Nowotny–Juza ZnLiN, on the r2SCAN structure by B3LYP → calculated band-gap energy 2.33 eV; vs experiment: band gap = 1.98 eV (photoacoustic spectroscopy)